Simulation summary

crystal; space group; case; experiment; functional; remark; result
Al2Ga5InAs8; #5; -; -; HSE06; -; electron band mass 0.08 m₀
(001) ordered Si0.5Sn0.5 surface; #199; 3.6 Å slab, dangling bonds saturated with H; -; LDA; doubtful: it includes the strain energy of another functional's geometry; γ (relative to bulk and molecular H2) 0.009 J/m2
AuMgBa2; #160; lead-on-magnesium substitution, substituted fraction x = 1/7; -; r²SCAN; -; substitution energy E_sub -0.88 eV
α-mercury sulfide; -; selenium-on-mercury substitution, substituted fraction x = 1/12; -; r²SCAN; doubtful: it includes the strain energy of another functional's geometry; substitution energy E_sub 1.60 eV
silver aluminum selenide; #156; -; AgAlSe2 (I-42d): band gap = 2.5 eV; HSEsol; -; theoretical minimum direct band gap 1.901 eV
Ag6ZnO8; Fm-3m; -; -; GAM; -; density of states N(E) averaged over approximately E_F ± 0.4 eV 0.509 states/eV per atom
(100) FeLiN surface; #31; slab thickness = 4.3 Å; -; LDA; doubtful; net magnetic moment μ 0.43 μ_B/atom
Mo3WS2Te6; #8; -; -; HSE06; -; "theoretical largest spacing between adjacent energy levels near the Fermi level 0.931 eV; theoretical energy separation between the highest filled and lowest empty states 0.931 eV"